Simulation summary

Pb2ZnSe3 (space group I4/mmm)
functional: DFT-PBE
volume: 27.4 A^3/atom

4H-Cu
functional: PET-OMat-S (machine-learned potential)
volume: 11.8 A^3/atom
expt.: Cu (Fm-3m): volume 11.81 Å³/atom (diffraction)